B19 MoIr in Pmma by DFT (PBEsol) -> volume 15 Å³ per atom [observed: volume 14.64 Å³/atom (diffraction)]
In2GaAs2Sb in P3m1, neutral In vacancy (site 4 of 4), 36-atom cell by hybrid DFT (HSE06) (remark: doubtful) -> net spin moment of the cell 0.468 μB, largest spin moment on one atom 0.084 μB